| Crystal | Symmetry | Method | Result | measured |
|---|---|---|---|---|
| orthorhombic Cu$_4$ThY | #44 | DFT-r2SCAN | maximum zone-center phonon frequency without the nonanalytic correction 206 1/cm; min. optical phonon freq. 31 1/cm; frequency of Y vibrating in phase with its periodic images 125 1/cm | - |
| YVO4 | I41/amd | DFT-r2SCAN | maximum zone-center phonon frequency without the nonanalytic correction 914 1/cm; phonon frequency ω of the strongest Raman-active mode with 700 < ω < 1400 cm⁻¹ 914 1/cm; differential Raman cross-section per unit volume of the most intense peak between 700 and 1400 cm⁻¹ 329.5 10⁻⁹ per cm and steradian; total Raman scattering efficiency in the 700–1400 cm⁻¹ range (excluding LO modes) 534.6 10⁻⁹ per cm and steradian; area of the dominant Raman band in the 700–1400 cm⁻¹ window normalised to the whole-spectrum area 31 % | highest zone-centre phonon = 891.1 cm⁻¹ (Raman) |
| rhombohedral Cu$_4$KSb$_2$ | #166 | DFT-r2SCAN | maximum zone-center phonon frequency without the nonanalytic correction 200 1/cm; min. optical phonon freq. 9 1/cm; frequency of K vibrating in phase with its periodic images 99 1/cm | - |
| orthorhombic CsSrI$_3$ (cesium strontium iodide) | #63 | r2SCAN+rVV10 | maximum zone-center phonon frequency without the nonanalytic correction 137 1/cm; differential Raman cross-section per unit volume of the most intense peak between 120 and 400 cm⁻¹ 0.0 10⁻⁹ per cm and steradian; total Raman scattering efficiency in the 120–400 cm⁻¹ range (excluding LO modes) 0.0 10⁻⁹ per cm and steradian | - |
| tetragonal Al$_2$IrLi$_3$ | #123 | DFT-r2SCAN | maximum zone-center phonon frequency without the nonanalytic correction 383 1/cm; min. optical phonon freq. 130 1/cm; RMS phonon frequency 239 1/cm | - |
| tetragonal AlScLi$_2$ | #139 | DFT-r2SCAN | maximum zone-center phonon frequency without the nonanalytic correction 418 1/cm; min. optical phonon freq. 136 1/cm; RMS phonon frequency 295 1/cm | - |
| Cs2PdH4 | I4/mmm | DFT-r2SCAN | maximum zone-center phonon frequency without the nonanalytic correction 1862 1/cm; position of the strongest IR band 1493 1/cm; ratio of strongest-line to total infrared intensity (I$_{max}$/I$_{tot}$) 87 %; IR intensity of the strongest mode 3510 km/mol per formula unit; ΣI_IR/V (all modes) 23.22 km/mol per Å³ | - |
| β-tellurium trioxide | - | DFT-r2SCAN | maximum zone-center phonon frequency without the nonanalytic correction 847 1/cm; phonon frequency ω of the strongest Raman-active mode with 120 < ω < 400 cm⁻¹ 334 1/cm; differential Raman cross-section per unit volume of the most intense peak between 120 and 400 cm⁻¹ 1212.9 10⁻⁹ per cm and steradian; total Raman scattering efficiency in the 120–400 cm⁻¹ range (excluding LO modes) 1242.7 10⁻⁹ per cm and steradian; area of the dominant Raman band in the 120–400 cm⁻¹ window normalised to the whole-spectrum area 96 % | - |
| hexagonal InCs$_3$Se$_3$ | #176 | DFT-r2SCAN | maximum zone-center phonon frequency without the nonanalytic correction 240 1/cm; position of the strongest IR band 240 1/cm; ratio of strongest-line to total infrared intensity (I$_{max}$/I$_{tot}$) 49 %; IR intensity of the strongest mode 281 km/mol per formula unit; ΣI_IR/V (all modes) 1.66 km/mol per Å³ | - |
| tetragonal Mg$_2$LaSi$_2$ | #139 | DFT-r2SCAN | maximum zone-center phonon frequency without the nonanalytic correction 366 1/cm; min. optical phonon freq. 133 1/cm; frequency of La vibrating in phase with its periodic images 94 1/cm | - |
| Cd(OH)Cl | P63mc | r2SCAN+rVV10 | maximum zone-center phonon frequency without the nonanalytic correction 3718 1/cm; position of the strongest IR band 725 1/cm; ratio of strongest-line to total infrared intensity (I$_{max}$/I$_{tot}$) 34 %; IR intensity of the strongest mode 451 km/mol per formula unit; ΣI_IR/V (all modes) 22.48 km/mol per Å³ | - |
| rhombohedral CaCN$_2$ (calcium cyanamide) | #166 | DFT-r2SCAN | maximum zone-center phonon frequency without the nonanalytic correction 2070 1/cm; phonon frequency ω of the strongest Raman-active mode with 120 < ω < 400 cm⁻¹ 249 1/cm; differential Raman cross-section per unit volume of the most intense peak between 120 and 400 cm⁻¹ 441.3 10⁻⁹ per cm and steradian; total Raman scattering efficiency in the 120–400 cm⁻¹ range (excluding LO modes) 441.3 10⁻⁹ per cm and steradian; area of the dominant Raman band in the 120–400 cm⁻¹ window normalised to the whole-spectrum area 77 % | highest zone-centre phonon = 2031 cm⁻¹ (powder, IR absorption) |
| α-strontium cyanamide | #62 | DFT-r2SCAN | maximum zone-center phonon frequency without the nonanalytic correction 2058 1/cm; frequency of the strongest IR mode between 1800 and 2500 cm⁻¹ 2055 1/cm; intensity of the strongest IR band in the 1800–2500 cm⁻¹ region relative to the total IR intensity at all frequencies 59 %; maximum IR mode intensity (1800–2500 cm⁻¹) 2085 km/mol per formula unit; integrated infrared intensity per unit volume over the 1800–2500 cm⁻¹ region 41.10 km/mol per Å³ | - |
| orthorhombic PdBaLi$_6$ | #71 | DFT-r2SCAN | maximum zone-center phonon frequency without the nonanalytic correction 357 1/cm; min. optical phonon freq. -28 1/cm | - |
| tetragonal CuYSi | #109 | DFT-r2SCAN | maximum zone-center phonon frequency without the nonanalytic correction 358 1/cm; min. optical phonon freq. 122 1/cm; RMS phonon frequency 206 1/cm | - |
| trigonal Cs$_2$PoF$_6$ | #164 | DFT-r2SCAN | maximum zone-center phonon frequency without the nonanalytic correction 509 1/cm; phonon frequency ω of the strongest Raman-active mode with 120 < ω < 400 cm⁻¹ 177 1/cm; differential Raman cross-section per unit volume of the most intense peak between 120 and 400 cm⁻¹ 39.3 10⁻⁹ per cm and steradian; total Raman scattering efficiency in the 120–400 cm⁻¹ range (excluding LO modes) 52.0 10⁻⁹ per cm and steradian; area of the dominant Raman band in the 120–400 cm⁻¹ window normalised to the whole-spectrum area 18 % | - |
| rhombohedral PtBaS$_6$ | #148 | DFT-r2SCAN | maximum zone-center phonon frequency without the nonanalytic correction 494 1/cm; position of the strongest Raman peak 329 1/cm; Raman efficiency of the most intense line above 50 cm⁻¹ 29687.8 10⁻⁹ per cm and steradian; combined scattering efficiency of all Raman peaks above 50 cm⁻¹ (longitudinal optical phonons omitted) 93873.4 10⁻⁹ per cm and steradian; contribution of the strongest Raman mode to the total peak area above 50 cm⁻¹ (without longitudinal optical modes) 32 % | - |
| monoclinic ThK$_2$O$_3$ | #15 | DFT-r2SCAN | maximum zone-center phonon frequency without the nonanalytic correction 554 1/cm; phonon frequency ω of the strongest Raman-active mode with 120 < ω < 400 cm⁻¹ 314 1/cm; differential Raman cross-section per unit volume of the most intense peak between 120 and 400 cm⁻¹ 26.5 10⁻⁹ per cm and steradian; total Raman scattering efficiency in the 120–400 cm⁻¹ range (excluding LO modes) 109.5 10⁻⁹ per cm and steradian; area of the dominant Raman band in the 120–400 cm⁻¹ window normalised to the whole-spectrum area 22 % | - |
| tetragonal Pb$_2$Cd$_2$Ba | #139 | r2SCAN+rVV10 | maximum zone-center phonon frequency without the nonanalytic correction 160 1/cm; min. optical phonon freq. 32 1/cm; frequency of Ba vibrating in phase with its periodic images 61 1/cm | - |
| orthorhombic BeCsI$_3$ | #71 | r2SCAN+rVV10 | maximum zone-center phonon frequency without the nonanalytic correction 487 1/cm; phonon frequency ω of the strongest Raman-active mode with 120 < ω < 400 cm⁻¹ 141 1/cm; differential Raman cross-section per unit volume of the most intense peak between 120 and 400 cm⁻¹ 212.8 10⁻⁹ per cm and steradian; total Raman scattering efficiency in the 120–400 cm⁻¹ range (excluding LO modes) 221.3 10⁻⁹ per cm and steradian; area of the dominant Raman band in the 120–400 cm⁻¹ window normalised to the whole-spectrum area 42 % | - |
| BaCu2Ga | R-3m | DFT-r2SCAN | maximum zone-center phonon frequency without the nonanalytic correction 215 1/cm; min. optical phonon freq. 51 1/cm; frequency of Ba vibrating in phase with its periodic images 61 1/cm | - |
| Cs2PdF6 | Fm-3m | DFT-r2SCAN | maximum zone-center phonon frequency without the nonanalytic correction 587 1/cm; position of the strongest IR band 587 1/cm; ratio of strongest-line to total infrared intensity (I$_{max}$/I$_{tot}$) 77 %; IR intensity of the strongest mode 803 km/mol per formula unit; ΣI_IR/V (all modes) 5.69 km/mol per Å³ | - |
| Zr2H2O3 | R-3m | vdW-DF3-opt2 | maximum zone-center phonon frequency without the nonanalytic correction 1300 1/cm; phonon frequency ω of the strongest Raman-active mode with 700 < ω < 1400 cm⁻¹ 1300 1/cm | - |
| 2H-barium nickelate | #194 | r2SCAN+U | maximum zone-center phonon frequency without the nonanalytic correction 647 1/cm; position of the strongest Raman peak 642 1/cm; Raman efficiency of the most intense line above 50 cm⁻¹ 1696.6 10⁻⁹ per cm and steradian; combined scattering efficiency of all Raman peaks above 50 cm⁻¹ (longitudinal optical phonons omitted) 3236.4 10⁻⁹ per cm and steradian; contribution of the strongest Raman mode to the total peak area above 50 cm⁻¹ (without longitudinal optical modes) 52 % | - |
| trigonal Ga$_2$Ca$_4$As$_2$S$_3$ | #164 | DFT-r2SCAN | maximum zone-center phonon frequency without the nonanalytic correction 339 1/cm; position of the strongest IR band 233 1/cm; ratio of strongest-line to total infrared intensity (I$_{max}$/I$_{tot}$) 42 %; IR intensity of the strongest mode 1878 km/mol per formula unit; ΣI_IR/V (all modes) 17.58 km/mol per Å³ | - |
| TlAlCl4 | I41/a | DFT-r2SCAN | maximum zone-center phonon frequency without the nonanalytic correction 479 1/cm; phonon frequency ω of the strongest Raman-active mode with 120 < ω < 400 cm⁻¹ 343 1/cm; differential Raman cross-section per unit volume of the most intense peak between 120 and 400 cm⁻¹ 100.2 10⁻⁹ per cm and steradian; total Raman scattering efficiency in the 120–400 cm⁻¹ range (excluding LO modes) 210.3 10⁻⁹ per cm and steradian; area of the dominant Raman band in the 120–400 cm⁻¹ window normalised to the whole-spectrum area 23 % | - |
| RbIn2Ga2P2 | Immm | DFT-r2SCAN | maximum zone-center phonon frequency without the nonanalytic correction 358 1/cm; min. optical phonon freq. 32 1/cm; frequency of Rb vibrating in phase with its periodic images 43 1/cm | - |
| beta-tin tungstate | - | DFT-r2SCAN | maximum zone-center phonon frequency without the nonanalytic correction 972 1/cm; phonon frequency ω of the strongest Raman-active mode with 120 < ω < 400 cm⁻¹ 317 1/cm; differential Raman cross-section per unit volume of the most intense peak between 120 and 400 cm⁻¹ 205.1 10⁻⁹ per cm and steradian; total Raman scattering efficiency in the 120–400 cm⁻¹ range (excluding LO modes) 595.4 10⁻⁹ per cm and steradian; area of the dominant Raman band in the 120–400 cm⁻¹ window normalised to the whole-spectrum area 11 % | highest zone-centre phonon = 955.8 cm⁻¹ (Raman and infrared spectroscopy) |
| tetragonal Sn$_2$Zn$_2$La | #139 | DFT-r2SCAN | maximum zone-center phonon frequency without the nonanalytic correction 239 1/cm; min. optical phonon freq. 65 1/cm; frequency of La vibrating in phase with its periodic images 66 1/cm | - |
| rhombohedral Y$_5$Ca$_3$As$_4$ | #166 | DFT-r2SCAN | maximum zone-center phonon frequency without the nonanalytic correction 218 1/cm; min. optical phonon freq. 37 1/cm; frequency of Ca vibrating in phase with its periodic images 82 1/cm | - |
| CrSiAs | C2/m | DFT-r2SCAN | maximum zone-center phonon frequency without the nonanalytic correction 432 1/cm; min. optical phonon freq. 153 1/cm; RMS phonon frequency 253 1/cm | - |
| hexagonal Au$_5$Ba | #191 | r2SCAN+rVV10 | maximum zone-center phonon frequency without the nonanalytic correction 166 1/cm; min. optical phonon freq. 52 1/cm; frequency of Ba vibrating in phase with its periodic images 82 1/cm | - |